Computed values

Calculations on N2 Zn2 Zr1 (P-3m1, trigonal) with PBEsol yield an E_form of -0.63 eV per atom.

With r2SCAN+rVV10+SOC, we obtain for Re4S3Se5 (P3m1) a mean density of states in a window of roughly ±0.4 eV centred on EF of 0.785 states/eV per atom.

With r2SCAN, we obtain for Bi1 O3 Sb1 (Pna21, orthorhombic) (+3% [100] uniaxial strain) an ε(0) of 28.4.

Calculations on Cd8S6SeTe (R3m) with Stillinger-Weber (force field) yield a modulus of rigidity (Hill average) of 35.73 GPa, a Hill Young's modulus EH of 89.04 GPa, a single-crystal elastic constant C11 of 109.2 GPa, a single-crystal elastic constant C12 of 35.03 GPa, a single-crystal elastic constant C13 of 31.31 GPa and a single-crystal elastic constant C33 of 112.0 GPa.

With r2SCAN+rVV10, we obtain for Co1 Ga4 Ge4 Ni3 (I-42m, tetragonal) (uniaxial ε_[110] = -3.6%, ε⊥ = 0) a mean density of states in a window of roughly ±0.4 eV centred on EF of 0.431 states/eV per atom, an E_strain of 12.98 meV atom⁻¹ and an applied uniaxial stress (σ > 0 for tension) of -8.270 GPa.

Calculations on hexagonal La2O3 (strained +2.4% in shear between [0001] and [11-20]) with PET-MAD-S 1.6+D3(BJ) (machine-learned potential) yield a Tr(κL)/3 at 300 K of 3.728 W m⁻¹ K⁻¹, a κph(300 K) perpendicular to the c axis of 3.956 W m⁻¹ K⁻¹, a lattice thermal conductivity in the c direction at 300 K of 3.271 W m⁻¹ K⁻¹ and a Tr(κL)/3 at 300 K with zero isotopic mass variance of 3.729 W m⁻¹ K⁻¹.

With GFN1-xTB (tight binding), we obtain for B1 TiC (-1% [111] uniaxial strain) (remark: without LO-TO splitting) a highest-frequency Γ mode without LO–TO splitting of 387 cm⁻¹.

With HSE06, we obtain for Ag2 Ga2 S1 Te3 (C2, monoclinic) a wavenumber of the lowest-lying optical phonon at the Brillouin zone centre (negative if imaginary) of 33.00 cm⁻¹.

With SevenNet-l3i5 (machine-learned potential), we obtain for B31 NiSi (+1% [100] uniaxial strain) an average volume per atom of 12.2 A^3/atom. When unstrained NiSi (Pnma) is measured, the volume is 12.09 Å³/atom (diffraction).

With MS1, we obtain for Ba4 Ge1 O8 Si1 (Pmn21, orthorhombic) (at a pressure of 16 GPa) a computed Eg^dir of 5.760 eV.

With PET-MAD-S 1.6 (machine-learned potential), we obtain for Cs1 N1 O3 (Pmmn, orthorhombic) ((100) in-plane biaxial strain of +2%, no out-of-plane cell relaxation) an E_strain of 2.287 meV atom⁻¹ and an average in-plane stress (tensile positive) of 0.991 GPa.

Calculations on BeZn2S3 (P3m1) with SevenNet-l3i5 (machine-learned potential) yield a single-crystal elastic constant C44 of 30.56 GPa, a Poisson's ratio (Voigt–Reuss–Hill average) of 0.305, a polycrystalline longitudinal sound velocity of 5.896 km s⁻¹, a shear sound speed (polycrystalline) of 3.123 km s⁻¹ and a θD from the mean sound velocity of 394.5 K.